Computed values

compound & symmetry & case & experiment & functional & remark & result \\
\hline
Cu3Au-type PdCu3 & - & Mg_Pd center, on 1 of 8 sublattice sites & - & WC & doubtful: it includes the strain energy of another functional's geometry & ΔE_sub 0.02 eV \\
Sc2LiGa2 & P4/mbm & - & - & HSE06 & - & heat of formation -0.49 eV/atom \\
CuZn3Ga & Cmcm & (010) face, film 5.7 angstroms in thickness & - & PBEsol & - & surface energy σ 1.07 J m⁻² \\
Pb2CdS3 & Immm & V_Cd (q = 0) center, supercell of 30 atoms & - & HSE06 & - & theoretical largest energy gap near the Fermi level 1.191 eV; theoretical E_LUMO − E_HOMO 0.000 eV \\
HgZn2S3 & R3m & (11-20) face, film 7.8 angstroms in thickness & - & mBEEF & doubtful: it includes the strain energy of another functional's geometry & surface energy σ 0.25 J m⁻² \\
V5W4Cr & P4/mmm & (110) face, film 6.4 angstroms in thickness & - & PBEsol & - & average DOS within approximately ±0.2 eV of the Fermi level 1.169 states/eV per atom \\
hexagonal YH3O3 & P63/m & (10-10) face, film 10.8 angstroms in thickness & - & r2SCAN & - & ionization potential (IP) 6.01 eV \\
Au2Cu2Sn & I4mm & Pd substituting for Au (10-fold site), 1 in 10 & - & N12 & doubtful: it includes the strain energy of another functional's geometry & ΔE_sub -0.43 eV \\
Ti2TaMo2 & R-3m & Mo_Ta (q = 0) center, 35 atoms per supercell, pure elements as reference & - & BEEF-vdW & doubtful: it includes the strain energy of another functional's geometry & ΔE_f 0.11 eV \\
Ca4Ag3Ge & R-3m & neutral Ca vacancy (8-fold site), 32-atom cell, from the pure elements & - & mBEEF & doubtful: it includes the strain energy of another functional's geometry & ΔE_f 1.56 eV \\
Sc2Pt2Ga3Al & Cm & - & - & r2SCAN & - & lattice parameter a 9.761 Å; b-axis lattice constant 4.203 Å; lattice parameter c 6.609 Å \\
Mn3PtS8 & R-3m & nanosheet, 2L & - & HISS & - & electron affinity 5.81 eV \\
Sc4BiSb2 & I-42d & Ge_Sb center, on 1 of 8 sublattice sites & - & HSE06 & doubtful: it includes the strain energy of another functional's geometry & ΔE_sub 0.26 eV \\
Ag5Al3 & P-4m2 & V_Ag (q = 0) center (site 1 of 4), supercell of 32 atoms & - & PBEsol & - & average DOS within approximately ±0.4 eV of the Fermi level 0.266 states/eV per atom \\
NiZn13 & C2/m & (100) face, film 10.4 angstroms in thickness & - & HSE06 & doubtful: it includes the strain energy of another functional's geometry & surface energy σ 0.87 J m⁻² \\
WPt5Cu4 & P4/mmm & (110) face, film 3.9 angstroms in thickness & - & r2SCAN & - & work function Φ 5.23 eV \\
Ga3Al3P2As4 & Pmm2 & Si_Ga center (next to 3 As and 1 P), on 1 of 6 sublattice sites & - & HSE06 & - & theoretical largest energy gap near the Fermi level 1.762 eV; theoretical E_LUMO − E_HOMO 0.000 eV \\
WSe2 & - & Sc_W center in a sheet, 14.3% Sc doping & - & PBEsol & doubtful: the moment doesn't fit the electron count, so bands are partly filled on this k-mesh & total magnetic moment per cell 0.555 μ_B; max. atomic spin moment m_s 0.052 μ_B \\
LaScNi2Si2 & - & (11-20)-oriented film, thickness t ≈ 8 Å (ordered-cell indices), Y substitution at the outermost La sites & - & HSE06 & - & theoretical E_gap 0.00 eV \\
Au3Al3SeS5 & Cm & - & - & r2SCAN+SOC & - & V/N 19.9 A^3/atom \\
CaMnOS & Cmc21 & (100) face, film 3.7 angstroms in thickness & - & r2SCAN+rVV10 & not the ground state; doubtful: the cells may differ in a second way, such as a distortion that only some of them made, so their differences needn't come from the stated change & electron affinity 2.36 eV \\
RuNi2Cu2 & R-3m & - & - & HSE06 & - & average DOS within approximately ±0.2 eV of the Fermi level 0.465 states/eV per atom \\
Nb6WRh & I4/mmm & (100) face, film 9.1 angstroms in thickness & - & HSE12 & - & average DOS within approximately ±0.2 eV of the Fermi level 0.671 states/eV per atom \\
Y4PdCu2Zn & - & (11-20)-oriented film, ~7 Å slab cut parallel to {110} of the cubic parent structure, with Ag occupying the outermost Cu sites & - & HSE06 & - & theoretical E_gap 0.00 eV \\
Sr4CaO5 & I4/m & Cu substituting for Ca, 1 in 4 & - & DD-PBE0 & - & theoretical E_LUMO − E_HOMO 4.436 eV; total magnetic moment per cell 1 μ_B; max. atomic spin moment m_s 0.707 μ_B \\
Ba2ThAg2Se5 & C2/m & (100) face, film 12.7 angstroms in thickness & - & r2SCAN+D3(BJ) & - & ionization potential (IP) 4.58 eV \\
ZrSnSiGeO8 & I-4m2 & - & - & HSE06 & - & G_Hill 92.95 GPa; Hill Young's modulus E_H 243.2 GPa; C11 366.5 GPa; C12 67.21 GPa; C13 152.3 GPa; C33 471.5 GPa \\
LaAuO3 & P21/m & - & LaAuO3 (Pbcm): volume 15.02 Å³/atom (diffraction) & HSE06 & - & V/N 15.7 A^3/atom \\
FeRhPdZn & F-43m & Mn_Fe center, on 1 of 8 sublattice sites & - & PBEsol & - & ΔE_sub -0.39 eV \\
HgCr2Se4 & I41/amd & Au_Hg center, on 1 of 4 sublattice sites & - & PBEsol & - & average DOS within approximately ±0.4 eV of the Fermi level 0.265 states/eV per atom; spin polarization ratio near the Fermi energy 68.24 %; total magnetic moment per cell 23.05 μ_B; max. atomic spin moment m_s 2.881 μ_B \\
TiNbSb & P4/nmm & - & - & r2SCAN & - & average DOS within approximately ±0.2 eV of the Fermi level 0.506 states/eV per atom \\
MgZn2Te3 & Cmc21 & (110) face, film 12.8 angstroms in thickness & - & HISS & - & ionization potential (IP) 6.27 eV \\